Simulation summary

We ran GGA-PBEsol on PtNbSi2 [Pmmm] and found that its volume is 14 Å³ per atom. When LuYSi2O7 [C2] is calculated with MACE-MPA-0 (machine-learned potential), the volume is 13 Å³ per atom. We ran SevenNet-0 (machine-learned potential) on ZnAg2GeS4 [I-42m] and found that its volume is 22 Å³ per atom. We ran r²SCAN on zinc-blende SnGe and found that its volume is 29 Å³ per atom. We ran CHGNet 0.3.0 (machine-learned potential) on AlIn3P2As2 [Cm] (+1.5% equibiaxial strain in (100)) and found that its volume is 26 Å³ per atom. When Ti2CN [P4/mmm] is calculated with GGA-PBEsol, the volume is 10 Å³ per atom. We ran PBE+D3(BJ) on hexagonal Sb2Te (-0.5% equibiaxial strain in (0001)) and found that its volume is 31 Å³ per atom. We ran GGA-PBEsol on LiPt6Zn [P4/mmm] and found that its volume is 14 Å³ per atom. When zinc telluride (-1% equibiaxial strain in (110)) is calculated with GGA-PBE, the volume is 29 Å³ per atom. Experiment gives unstrained ZnTe (F-43m) a volume of 28.22 Å³/atom (diffraction). We ran GGA-PBEsol on AgCuAs2S2 [Pmn21] (-1% uniaxial strain along [100]) and found that its volume is 21 Å³ per atom. When HfPbLa2O6 [R-3] (at a pressure of 3 GPa) is calculated with GGA-PBEsol, the volume is 15 Å³ per atom. When SnSi3O8 [C2] (+2% equibiaxial strain in (001)) is calculated with GGA-PBE, the volume is 17 Å³ per atom.